With DFT (PBE), we obtain for a M'-type lutetium orthotantalate(010) slab (slab thickness = 16.2 Å) an E$_{vac}$ − E$_{VBM}$ of 7.51 eV. With PET-OMAD-S (machine-learned potential), we obtain for HfTi2N3 in I4/mmm a bulk elastic modulus of 249 GPa. With DFT (PBE), we obtain for ScTi$_3$N$_4$ in Pm$\bar{3}$m a density of states within about 0.4 eV of the Fermi energy of 0.382 states/eV per atom and a maximum zone-centre vibrational frequency of the computational cell of 617.9 cm-1. With DFT (PBEsol), we obtain for VMnSi4 in C2/m a lattice constant a of 8.123 Å, a b-axis lattice constant of 3.066 Å, a length of lattice vector c of 6.156 Å, a crystal density of 5.108 g cm⁻³, a mean nearest-neighbour distance of 2.473 Å and a conventional unit cell angle β of 112.3 °. With r2SCAN meta-GGA, we obtain for cadmium selenochromite in I4$_1$/amd a lattice constant a of 7.645 Å and a length of lattice vector c of 10.81 Å. Calculations on a neutral missing aluminum atom in aluminium nitride (36-atom simulation cell, N-rich chemical potentials) with r2SCAN meta-GGA (remark: doubtful: it includes the strain energy of another functional's geometry) yield a ΔE$_f$ of 6.32 eV. Calculations on ScInN$_2$ in P4/mmm with DFT-LDA yield a V/N of 11.8 Å^3/atom. Calculations on a neutral missing zirconium atom in zirconium pentatelluride in Cmcm (36-atom supercell) with DFT-LDA yield a calculated ε(lowest unoccupied) − ε(highest occupied) of 0.000 eV. Calculations on a chalcopyrite cadmium germanium diarsenide(110) slab (slab thickness = 12.6 Å) with r2SCAN meta-GGA yield a surface formation energy of 0.58 J m-2. With MACE-MPA-0 (machine-learned potential), we obtain for an oxygen atom occupying a nitrogen lattice site (next to 4 Ga) in Ga$_2$AlN$_2$As in P3m1 (on 1 of 8 sublattice sites) a substitution energy of -1.95 eV. Experimentally, Pb2SnSe3 (alloy, Fm-3m) has a band gap of 0.1 eV (film, doped, 2 K, infrared Landau-level magneto-spectroscopy). Calculations on Pb$_2$SnSe$_3$ in Immm with HSE06 hybrid DFT yield a calculated minimum direct energy gap of 0.315 eV. With r2SCAN+D4, we obtain for a silicon atom occupying a phosphorus lattice site in Al$_4$PAs$_2$Sb in P$\bar{4}$2m (on 1 of 8 sublattice sites) (remark: doubtful) a substitution energy of 2.46 eV. Calculations on SnPb3Se4 in Pm-3m with MACE-MPA-0 (machine-learned potential) yield a maximum zone-centre vibrational frequency of the computational cell of 85.43 cm-1. Calculations on CoCuAl$_2$ in P4/mmm with DFT (PBEsol) yield a formation energy from the elements of -0.43 eV per atom. Calculations on a neutral missing tungsten atom in W$_2$MoSi$_6$ in C222 (pure-element reservoirs, 36-atom supercell) with r2SCAN meta-GGA yield a ΔE$_f$ of 2.48 eV. With DFT (PBE), we obtain for a hafnium atom occupying an antimony lattice site in barium metaantimonate in P$\bar{3}$1m (on 1 of 6 sublattice sites) a calculated largest eigenvalue gap in the neighborhood of the Fermi level of 2.960 eV and a calculated ε(lowest unoccupied) − ε(highest occupied) of 0.035 eV. With HSE06@PBE, we obtain for disilicon dinitride oxide in Cmc2$_1$ a calculated largest eigenvalue gap in the neighborhood of the Fermi level of 6.503 eV and a calculated ε(lowest unoccupied) − ε(highest occupied) of 6.503 eV. With DFT (PBEsol), we obtain for Mg5HgSTe2Se3 in Cm a mean Te–neighbor distance (4 nearest neighbors) of 2.752 Å and a mean Se–neighbor distance (4 nearest neighbors) of 2.609 Å. Calculations on a SnSi$_3$(10$\bar{1}$0) slab in P$\bar{3}$m1 (hydrogen-terminated film, 3.5 Å thick) with DFT (PBE) yield a surface energy referenced to the bulk and molecular H$_2$ of 0.130 J m-2. With HSE06+D3(BJ)-ATM, we obtain for yttrium monoaluminate in Imma a calculated largest eigenvalue gap in the neighborhood of the Fermi level of 6.017 eV and a calculated ε(lowest unoccupied) − ε(highest occupied) of 6.017 eV. With MACE-MPA-0 (machine-learned potential), we obtain for Zn$_3$TeO$_2$ in Cmc2$_1$ a G$_{Hill}$ of 27.16 GPa, a Young's modulus (Voigt–Reuss–Hill average) of 73.43 GPa, a maximum zone-centre vibrational frequency of the computational cell of 417.8 cm-1, a ν$_{VRH}$ of 0.352, a longitudinal sound velocity v$_l$ (polycrystalline) of 4.439 km/s and a v$_t$ (polycrystal) of 2.123 km/s. With SCAN, we obtain for a (110)-oriented film of cadmium monoxide (approximately 14 Å thick) an electron affinity of 5.46 eV. Calculations on a KLaTi$_2$O$_6$(100) slab in I$\bar{4}$2m (slab thickness = 5.5 Å) with DFT (PBEsol) yield a surface formation energy of 0.83 J m-2. Calculations on BaSrCd$_2$As$_4$O$_{14}$ in P1 with DFT (PBEsol) yield a crystal density of 5.178 g cm⁻³, a mean nearest-neighbour distance of 1.834 Å, a lattice constant a of 5.829 Å, a b-axis lattice constant of 7.229 Å, a length of lattice vector c of 7.627 Å and a mean Ba–neighbor distance (9 nearest neighbors) of 2.824 Å. With DFT (PBEsol), we obtain for a nitrogen atom occupying an oxygen lattice site (next to 2 Ru and 1 Ti) in TiRuO$_4$ in Cmmm (12.5% N-doped) a density of states within about 0.4 eV of the Fermi energy of 0.323 states/eV per atom. With r2SCAN meta-GGA, we obtain for a (110)-oriented Pb₄TeSSe₂ surface in P4mm (12.3 Å thin film) an electron affinity of 3.49 eV. With HSE06@PBE, we obtain for a CdMgSSe(11$\bar{2}$0) slab in P3m1 (slab thickness = 4.2 Å) an E$_{vac}$ − E$_{VBM}$ of 7.01 eV. Calculations on a neutral missing arsenic atom (next to 3 Al and 1 Ga) in CuPt-ordered GaAlAs$_2$ (28-atom supercell) with DFT (PBE) (remark: doubtful) yield a net magnetic moment of the simulation cell (spin only) of 0.481 Bohr magnetons and a maximum local spin moment of 0.060 Bohr magnetons. In the lab, BaCO3 (Pnma) shows a density of 4.3 g/cm³ (synthetic). With DFT (PBE), we obtain for barium carbonate in R3m a lattice constant a of 5.395 Å, a length of lattice vector c of 9.443 Å, a crystal density of 4.130 g cm⁻³, a mean nearest-neighbour distance of 1.595 Å and a shortest nearest-neighbor distance of 1.302 Å. Calculations on a lanthanum aluminium oxide(100) slab in I4/mcm (slab thickness = 10.8 Å) with DFT-LDA yield a surface formation energy of 1.69 J m-2. Calculations on InAlO$_3$ in R3c with r2SCAN meta-GGA yield a V/N of 10.2 Å^3/atom. With DFT (PBE), we obtain for Ti$_2$TaNbO$_8$ in C222 a total magnetic moment per atom of 0.12 μB/atom.